When cubic lithium chromate in Fd$\bar{3}$m, No. 227 is calculated with r2SCAN meta-GGA, the ε$_{elec}$ from r2SCAN is 3.58. When monoclinic BeHO$_5$ScSi in P2$_1$/c, No. 14 is calculated with r2SCAN meta-GGA, the ε$_{elec}$ from r2SCAN is 3.09. When orthorhombic As$_2$GaNaRb$_2$ in Pccm, No. 49 is calculated with r2SCAN meta-GGA, the ε$_{elec}$ from r2SCAN is 6.51. When monoclinic BeCl$_3$IK$_2$ in P2$_1$, No. 4 is calculated with r2SCAN meta-GGA, the ε$_{elec}$ from r2SCAN is 2.51. We ran r2SCAN meta-GGA on orthorhombic metaboric acid in P2$_1$2$_1$2$_1$, No. 19 and found that its ε$_{elec}$ from r2SCAN is 2.69. When tolovkite (IrSSb) is calculated with r2SCAN meta-GGA, the ε$_{elec}$ from r2SCAN is 14.60. When Na2PoI6 in P-31m is calculated with r2SCAN meta-GGA, the ε$_{elec}$ from r2SCAN is 5.28. When hexagonal C$_3$FLa$_2$NaO$_9$ in P$\bar{6}$m2, No. 187 is calculated with r2SCAN meta-GGA, the ε$_{elec}$ from r2SCAN is 2.98. When LiPO3 in P4122 is calculated with r2SCAN meta-GGA, the ε$_{elec}$ from r2SCAN is 2.14. We ran r2SCAN meta-GGA on orthorhombic B$_4$F$_2$O$_5$ in Pnma, No. 62 and found that its ε$_{elec}$ from r2SCAN is 2.43. When hexagonal RbSbSn in P6$_3$mc, No. 186 is calculated with r2SCAN meta-GGA, the ε$_{elec}$ from r2SCAN is 9.74. We ran r2SCAN meta-GGA on monoclinic H$_4$O$_{20}$Si$_9$ in C2, No. 5 and found that its ε$_{elec}$ from r2SCAN is 2.34. When tetragonal AgKO in I4/mmm, No. 139 is calculated with r2SCAN meta-GGA, the ε$_{elec}$ from r2SCAN is 3.66. We ran r2SCAN meta-GGA on BaAuTeF in P4/nmm and found that its ε$_{elec}$ from r2SCAN is 7.41. When orthorhombic Ba$_2$NO$_3$Ta in Cmcm, No. 63 is calculated with r2SCAN meta-GGA, the ε$_{elec}$ from r2SCAN is 5.32. When LiClO4·3H2O in P63mc is calculated with r2SCAN meta-GGA, the ε$_{elec}$ from r2SCAN is 2.27. When wurtzite-stannite CdGeLi$_2$S$_4$ is calculated with r2SCAN meta-GGA, the ε$_{elec}$ from r2SCAN is 4.54. When Na2O in Fm-3m is calculated with r2SCAN meta-GGA, the ε$_{elec}$ from r2SCAN is 2.85. We ran r2SCAN meta-GGA on tetragonal anhydrous zinc sulfate in I$\bar{4}$, No. 82 and found that its ε$_{elec}$ from r2SCAN is 2.33. We ran r2SCAN meta-GGA on monoclinic ClH$_2$O$_2$Y in P2$_1$/m, No. 11 and found that its ε$_{elec}$ from r2SCAN is 3.32. We ran r2SCAN meta-GGA on orthorhombic BiO$_6$PZn$_2$ in Pnma, No. 62 and found that its ε$_{elec}$ from r2SCAN is 3.79. We ran r2SCAN meta-GGA on orthorhombic copper zinc silicon sulfide in Pmn2$_1$, No. 31 and found that its ε$_{elec}$ from r2SCAN is 6.65. When RbZnP3O9 in R32 is calculated with r2SCAN meta-GGA, the ε$_{elec}$ from r2SCAN is 2.27. When tetragonal thorium nitride chloride in P4/nmm, No. 129 is calculated with r2SCAN meta-GGA, the ε$_{elec}$ from r2SCAN is 5.45. When monoclinic magnesium metasilicate in Cc, No. 9 is calculated with r2SCAN meta-GGA, the ε$_{elec}$ from r2SCAN is 2.35. In experiments on MgSiO3 (Pbca), the electronic permittivity is 2.69 (along b, 60 K, polarised infrared reflectance). We ran r2SCAN meta-GGA on tetragonal barium ditelluride in I4/mcm, No. 140 and found that its ε$_{elec}$ from r2SCAN is 7.52. We ran r2SCAN meta-GGA on orthorhombic Br$_2$F$_2$K$_2$Pd in Cmmm, No. 65 and found that its ε$_{elec}$ from r2SCAN is 3.39. We ran r2SCAN meta-GGA on K2PtS2 in Immm and found that its ε$_{elec}$ from r2SCAN is 5.02. When trigonal CuLuSe$_2$ in P3m1, No. 156 is calculated with r2SCAN meta-GGA, the ε$_{elec}$ from r2SCAN is 8.54. When rhombohedral LaN$_5$Y$_4$ in R$\bar{3}$m, No. 166 is calculated with r2SCAN meta-GGA, the ε$_{elec}$ from r2SCAN is 10.47. When orthorhombic Al$_2$BH$_{12}$Li$_3$ in Pnma, No. 62 is calculated with r2SCAN meta-GGA, the ε$_{elec}$ from r2SCAN is 2.31. When trigonal AlBiMg$_2$S$_5$ in P3m1, No. 156 is calculated with r2SCAN meta-GGA, the ε$_{elec}$ from r2SCAN is 6.06.